Computed values

r²SCAN run on Hf₃Zn (P4/mmm) finished: intrinsic resistivity at 300 K = 43 μΩ-cm
r²SCAN run on Au₅Ag (Cmmm), +1% uniaxial strain parallel to [010] finished: lattice parameter along the a axis = 4.064 Å, unit cell dimension b = 12.66 Å, c lattice constant = 4.080 Å, theoretical density = 17.28 g/cm^3, average nearest-neighbor distance = 2.879 Å, min. Ag–1NN distance = 2.879 Å
r2SCAN+SOC run on TaV₂ (I4/mmm) finished: calculated band gap = 0.0 eV [experiment: TaV2 (C-15, Fd-3m): band gap 0 eV (a metal, no gap)]
SCAN+rVV10 run on yttrium orthoaluminate (YAlO₃) (Imma), -1% uniaxial strain parallel to [100] finished: atomic volume = 10 Å3/atom [experiment: unstrained YAlO3 (P63/mmc): volume 12.34 Å³/atom (diffraction)]
DFT-LDA run on SrPdRhGe2 (I-4m2), on the lattice of CaPdRhGe2 finished: density of states within about 0.2 eV of the Fermi energy = 0.609 states/eV per atom
GGA-PBEsol run on MoCuAl (I4mm) finished: resistivity–mean free path product in the basal plane = 8.831 10⁻¹⁶ Ω m², c-axis resistivity–mean free path product = 14.93 10⁻¹⁶ Ω m²
r²SCAN run on In2Ga4AsP3Sb2 (C2) finished: hole effective mass (harmonic mean over directions) = 0.103 m_e
GGA-PBEsol run on ZnAlAsS (R3m) finished: hole effective mass (harmonic mean over directions) = 0.267 m_e, Voigt–Reuss–Hill shear modulus = 37.00 GPa, isotropic Young's modulus in the Voigt–Reuss–Hill (VRH) scheme = 94.86 GPa, C11 = 128.8 GPa, C12 = 46.93 GPa
HSE run on TaPd (P4/mmm) finished: lowest zone-center optical phonon frequency (negative if imaginary) = 124.4 1/cm
GGA-PBEsol run on Sn4Ge2SeTe5 (P3m1) (remark: without LO-TO splitting) finished: highest Γ-point phonon frequency = 154 1/cm
HSE06+D3(BJ) run on phosphorus (P) (R3̄m) finished: calculated band gap = 2.4 eV [experiment: P (A17, Cmce): band gap 0.3 eV]
HSE12 run on RuCo₄Al₅ (P4/mmm) finished: calculated band gap = 0.0 eV
HSE run on Ta₃Sn (P4/mmm) finished: calculated band gap = 0.0 eV [experiment: Ta3Sn (A15, Pm-3n): band gap 0 eV (a metal, no gap)]
GGA-PBEsol run on Sn₄Se₅ (I4/m) finished: B0 = 46 GPa
r²SCAN run on Ga₂S₂Te (I4₁md), (110) in-plane biaxial strain of +0.75% finished: atomic volume = 26 Å3/atom
GGA-PBEsol run on LaPdZn₂Si (Imm2) finished: B0 = 103 GPa
PET-MAD-S 1.6 (machine-learned potential) run on V₂PdCuS₄ (P3̄m1) finished: lowest zone-center optical phonon frequency (negative if imaginary) = 35.01 1/cm
GGA-PBEsol run on Mg2SiGeO6 (C2/m) finished: Voigt–Reuss–Hill shear modulus = 95.21 GPa, isotropic Young's modulus in the Voigt–Reuss–Hill (VRH) scheme = 245.5 GPa, highest zone-center phonon frequency of the computed cell = 768.1 1/cm, formation energy referenced to the Cmcm phases of MgSiO₃ and MgGeO₃ = 9.088 meV/atom, polycrystalline Poisson's ratio ν (Hill average) = 0.289, speed of sound (longitudinal, polycrystalline) = 8.266 km s⁻¹
PET-MAD-S 1.6 (machine-learned potential) run on Al₇AsSb₆ (R3m) finished: atomic volume = 29 Å3/atom
AFQMC run on rock-salt cadmium sulfide (Fm3̄m) finished: crystal binding energy relative to isolated atoms = 2.776 eV per atom [experiment: CdS (P63mc): cohesive energy 538 kJ/mol (heats of formation)]
PBEsol+D3(BJ) run on cesium hexachloroantimonate (CsSbCl₆) (R3̄) (remark: without LO-TO splitting) finished: highest Γ-point phonon frequency = 329 1/cm
r²SCAN run on BaCrNiAs2 (I-4m2), +1.2% biaxial strain in the (100) plane (remark: doubtful) finished: lowest zone-center optical phonon frequency (negative if imaginary) = 78.61 1/cm
GGA-PBEsol run on CdZn₂O₃ (P6₃mc) (remark: without LO-TO splitting) finished: highest Γ-point phonon frequency = 559 1/cm
HSE run on RbMgH₂F (P4/mmm), +1.5% uniaxial strain parallel to [110] finished: calculated minimum direct band gap = 4.928 eV, elastic strain energy = 0.757 meV/atom, applied uniaxial stress (σ > 0 for tension) = 1.157 GPa
MACE-MPA-0 (machine-learned potential) run on VW₂ (I4/mmm) finished: lowest zone-center optical phonon frequency (negative if imaginary) = 154.4 1/cm
r²SCAN run on Sc₄Sb₃S (Cmmm), fixed Sc₄As₃S cell finished: calculated band gap = 0.0 eV
r²SCAN run on Mg₄SnSe₂Te₃ (R3m), (0001) in-plane biaxial strain of -2% finished: atomic volume = 25 Å3/atom
PBE0 run on CsLaSe₂O₈ (P3̄m1), fixed CsLaS₂O₈ cell finished: calculated band gap = 7.1 eV
HSE run on ScIn₃AlN₅ (R3m), +2% uniaxial strain parallel to [11̄00] (remark: without LO-TO splitting) finished: highest Γ-point phonon frequency = 751 1/cm
PET-OMAD-S (machine-learned potential) run on Cs₂GeCl₅I (I4mm), (110) in-plane biaxial strain of -0.75% finished: atomic volume = 31 Å3/atom
HSE run on Cu2ZnSnS4 (I-4), +1.2% biaxial strain in the (001) plane finished: calculated band gap = 1.4 eV
r²SCAN run on silver aluminum selenide (AgAlSe₂) (P4̄m2) finished: lowest zone-center optical phonon frequency (negative if imaginary) = 47.92 1/cm, lattice thermal conductivity (κxx + κyy + κzz)/3 at 300 K = 1.757 W/(m·K), lattice thermal conductivity perpendicular to the c axis at 300 K = 2.071 W/(m·K), c-axis component of the lattice thermal conductivity tensor at 300 K = 1.128 W/(m·K), mean κ_lat of the monoisotopic crystal at T = 300 K = 1.766 W/(m·K)